Crystal	Space group	Case	lab value	Functional	Remark	Result
ordered Sc<sub>2</sub>Se<sub>1.5</sub>Te<sub>1.5</sub>	R-3m, #166	-	-	rev-vdW-DF2	-	formation energy -1.43 eV per atom
As<sub>4</sub>HgMgSi<sub>2</sub>	C2, #5	-	-	N12-SX	-	computed band gap 1.61 eV
Ba<sub>2</sub>PdTe	R-3m, #166	-	-	r²SCAN	-	bulk modulus 30 GPa
Cu<sub>3</sub>MoTe<sub>4</sub>	P-43m, #215	-	-	PBEsol+DMFT	-	largest lasting moment of a d shell in the paramagnet 0.467 μB; largest instantaneous moment of a d shell 1.863 μB; mass enhancement of the quasiparticles 1.171
Co<sub>2</sub>FeMnNi<sub>4</sub>	Pmm2, #25	-	-	DFT-LDA	-	density of states within about 0.2 eV of the Fermi level 1.098 states/eV per atom; spin polarisation near the Fermi level -10.53 %; largest spin moment on one atom 3.044 μB
FeLa<sub>2</sub>LiO<sub>6</sub>	R-3, #148	-3% biaxial strain in the (11-20) plane, other dimensions held	-	r2SCAN+rVV10	not the ground state; doubtful	mean electron effective mass 1.29 electron masses
Br<sub>4</sub>C<sub>4</sub>S<sub>3</sub>	P-1, #2	-	-	HSE06+D3(BJ)	-	lowest optical phonon at the zone centre (negative if imaginary) 23.70 cm⁻¹
magnesium germanium arsenide	I-42d, #122	-	-	HSE12s	-	computed smallest direct gap 1.560 eV
C<sub>4</sub>H<sub>12</sub>F<sub>4</sub>O<sub>2</sub>Se<sub>2</sub>Sn<sub>2</sub>	P-1, #2	-1.2% uniaxial strain along [100]	-	rVV10	-	volume 11.9 Å³ per atom
Au<sub>3</sub>La<sub>4</sub>Pb	Pmm2, #25	-	-	WC	-	volume 28.1 Å³ per atom
cadmium silicon arsenide	Fdd2, #43	-	-	GGA-PBEsol	-	volume 23.8 Å³ per atom
bismuth oxyselenide	I4/mmm, #139	-1.6% uniaxial strain along [100]	unstrained Bi2O2Se (body-centred tetragonal, I4/mmm): electron mass 0.14 m_e (single crystal, in the basal plane, 10 K, ARPES)	HSE	-	mean electron effective mass 0.19 electron masses
MgCu2-type Fe<sub>2</sub>Zr	-	-	saturation moment per atom 1.07 μB (C15)	r²SCAN	-	net magnetic moment 1.11 μB per atom
C<sub>4</sub>Cl<sub>3</sub>CoO<sub>4</sub>Si	R3, #146	+1.5% uniaxial strain along [11-20], other dimensions held	-	HSE06+D3	-	computed smallest direct gap 5.443 eV; energy relative to the unstrained cell -0.070 meV/atom; uniaxial stress, positive in tension 0.173 GPa
CsCrSb2S7	C2	-	-	HSE	-	net magnetic moment 0.27 μB per atom
CrPPt<sub>5</sub>	P4/mmm, #123	spins alternating (001) planes	-	DFT-LDA	doubtful: it includes the strain energy of another functional's geometry	energy relative to the ferromagnetic start 41.29 meV per Cr atom